Within DFT-LDA, Sr2GeN2F2 [#164] (remark: doubtful) is found to have a hole conductivity effective mass (directional harmonic mean) of 3.686 mₑ. Zn2SnS4 [#121] was studied in HSE06 hybrid DFT, where its atomic volume equals 23.0 Å^3/atom. Within r2SCAN meta-GGA, NaPSe3 [#12] (remark: doubtful) is found to have a conduction-band effective mass of 1.23 mₑ. Within r2SCAN meta-GGA, Ba2MgSi [#38] is found to have a computed electronic band gap of 0.00 eV. IrWO4 [#109] was studied in r2SCAN meta-GGA (remark: doubtful: the cell and its end members may not have kept one structure), where its energy relative to the composition-weighted average of IrO2 and WO2 in their P42/mnm forms equals -40.58 meV atom⁻¹. Within r2SCAN+rVV10, HfCoGe2 [P4/nmm] is found to have a D(E) averaged from about 0.2 eV below to about 0.2 eV above EF of 0.428 states/eV per atom. Within DFT (PBEsol), CuHg2InS4 [#8] (on the lattice of CuHg2InSe4) is found to have a frequency of the lowest Γ-point optical mode (negative values denote imaginary frequencies) of 19.20 cm^-1. Within DFT (PBEsol), Li2TeF6 [#162] is found to have a hole conductivity effective mass (directional harmonic mean) of 1.418 mₑ, a VRH shear modulus G of 31.18 GPa, a Hill Young's modulus EH of 78.78 GPa, an elastic stiffness c11 of 88.36 GPa and an elastic stiffness c12 of 30.41 GPa. NiCu2Zn [#123] was studied in DFT-LDA, where its D(E) averaged from about 0.2 eV below to about 0.2 eV above EF equals 0.277 states/eV per atom and its average vF equals 6.612 10⁵ m/s. In experiments on PbS0.5Se0.5 (alloy, Fm-3m), the band gap is 0.33 eV (300 K). Within r2SCAN+SOC, Pb2SSe [#12] is found to have a computed electronic band gap of 0.16 eV. Within DFT-LDA, BeHgS2 [#26] is found to have an atomic volume of 18.4 Å^3/atom. Sc2AlGaN4 [C2/m] (+2.4% biaxial strain in the (001) plane, other dimensions held) was studied in BLYP, where its E(ε) − E(0) equals 15.88 meV atom⁻¹ and its direction-averaged in-plane stress σip (positive for tension) equals 9.267 GPa. Ba2ZnSeO6 [Fm-3m] (+2.4% biaxial strain in the (001) plane, other dimensions held) was studied in r2SCAN meta-GGA, where its frequency of the lowest Γ-point optical mode (negative values denote imaginary frequencies) equals 54.17 cm^-1. Within DFT (PBEsol), K2PbHgCl6 [#146] is found to have a direction-averaged optical dielectric constant of 3.960 and a static refractive index n(0) averaged over directions of 1.990. IrSn2 [#140] was studied in HSE06 hybrid DFT, where its formation energy equals -0.30 eV atom⁻¹. LiFeF6 [#148] (+5.4% shear strain between [0001] and [11-20]) was studied in GW (G₀W₀@r2SCAN), where its computed electronic band gap equals 5.44 eV.